Computed values

compound  space group  system  experiment  method  remark  result
CoNiGeSi  P21, no. 4  (010)-plane biaxial strain: -0.5%  -  GGA-PBE  -  longest center-to-vertex distance in the Si coordination polyhedron 2.871 angstrom; out-of-plane strain normal to (010) 0.514 %
ordered ZrSe1.5S0.5  -  sheet  -  LAK  -  IP 6.1 eV
TiSn3Se8  Cmmm, no. 65  at a pressure of 1 GPa  -  GGA-PBEsol  doubtful: the cells may differ in a second way, such as a distortion that only some of them made, so their differences needn't come from the stated change  density of states within about 0.4 eV of the Fermi energy 0.466 states/eV per atom
MgGeO3  R32, no. 155  -  MgGeO3 (ilmenite structure, R-3): longitudinal speed of sound = 7.97 km/s (polycrystal), transverse speed of sound = 4.21 km/s (polycrystal)  GGA-PBEsol  -  elastic constant C33 353.3 GPa; elastic constant C44 101.4 GPa; Poisson's ratio (Hill) 0.265; v_L (polycrystal) 8.058 km s⁻¹; transverse elastic wave velocity in the polycrystal 4.554 km s⁻¹; Debye temperature from elastic wave velocities 707.3 K
MnCo4Ni3  P-4m2  -1% uniaxial strain along [001]  -  MACE-MPA-0 (machine-learned potential)  -  mean atomic volume 11 A^3/atom
B1 InN  -  -  InN (P63mc): formation enthalpy = -4.8 kcal/mol (298 K)  r²SCAN  -  formation energy per atom 0.1 eV per atom
GaAl2P3  Cm  -  -  MACE-MPA-0 (machine-learned potential)  -  mean atomic volume 21 A^3/atom
alpha-CsCl  Pm-3m  -  CsCl (Pm-3m): highest zone-centre phonon = 101 cm⁻¹ (film, far-infrared transmission)  LDA  without LO-TO splitting  highest Γ-point phonon frequency 118 cm⁻¹
TiAl  P-6m2, no. 187  (11-20)-plane biaxial strain: -1.6%  -  GGA-PBEsol  without LO-TO splitting  highest Γ-point phonon frequency 357 cm⁻¹
MnFeNi6  P4/mmm, no. 123  -  -  GGA-PBE  -  mean atomic volume 11 A^3/atom
SnGeS2  P21/m  -  -  PBE+SOC  -  calculated band gap 0.7 eV
PtNiSi2  Pmn21, no. 31  (001)-plane biaxial strain: -0.8%  -  PET-OMat-S (machine-learned potential)  -  strain energy per atom 1.400 meV atom⁻¹; average of the two in-plane principal stresses (tension taken as positive) -2.069 GPa
ordered Ge1.5Si1.5N4  R3, no. 146  (10-10)-plane biaxial strain: -0.8%  -  GGA-PBEsol  -  electron effective mass m* 0.38 m_0
MgCoO2  P3m1  -  -  GGA-PBE  not the ground state  largest local magnetic moment (spin contribution) 2.547 Bohr magnetons
Sr2HfPbO6  Fm-3m, no. 225  -  -  r²SCAN  -  reciprocal of the direction-averaged inverse hole effective mass 1.280 m_0; arithmetic mean of the Voigt and Reuss shear moduli 80.81 GPa; isotropic Young's modulus in the Voigt–Reuss–Hill (VRH) scheme 206.2 GPa; elastic constant C11 293.4 GPa; elastic constant C12 83.01 GPa
Ti6GaSb  P-6m2, no. 187  at a pressure of 10 GPa  -  r2SCAN+rVV10  -  calculated band gap 0.0 eV
Mo2S2SeTe  P3m1  +2% uniaxial strain along [0001]  -  PBE+D3(BJ)  -  unit-cell edge length a 3.258 angstrom; c lattice constant 12.89 angstrom; calculated density 6.484 g/cm^3; avg. NN distance r_NN 2.502 angstrom; shortest center-to-vertex distance in the Mo coordination polyhedron 2.427 angstrom; longest center-to-vertex distance in the Mo coordination polyhedron 2.700 angstrom
FeB-type HfSi  Pnma, no. 62  under uniaxial strain of -1% in the [100] direction  unstrained HfSi (Pnma): volume = 16.97 Å³/atom (diffraction)  r²SCAN  -  mean atomic volume 17 A^3/atom
ZnSe  P63mc, no. 186  with the lattice vectors of ZnS  unstrained ZnSe (P63mc): band gap = 2.87 eV (single crystal, 15 K, optical transmission)  HSE06@PBE  -  calculated minimum direct band gap 2.946 eV
TaW  Pm-3m, no. 221  -  -  EAM (force field)  -  bulk modulus B_0 243 GPa
CdBeSSe  P3m1, no. 156  -  -  RPBE  -  reciprocal of the direction-averaged inverse hole effective mass 0.378 m_0; arithmetic mean of the Voigt and Reuss shear moduli 22.78 GPa; isotropic Young's modulus in the Voigt–Reuss–Hill (VRH) scheme 60.24 GPa; elastic constant C11 74.76 GPa; elastic constant C12 39.43 GPa
ZrSnTe4  P2/m, no. 10  -  -  rev-vdW-DF2  -  mean atomic volume 32 A^3/atom
MgZn2O3  P3m1, no. 156  (0001) in-plane biaxial strain of -3%, no out-of-plane cell relaxation  MgZn2O3 (alloy, P63mc): band gap = 3.99 eV (film, optical transmission)  SCAN  -  calculated minimum direct band gap 1.785 eV
V2WTiO8  Pm  -  -  TPSS  doubtful: it includes the strain energy of another functional's geometry  formation energy per atom -2.4 eV per atom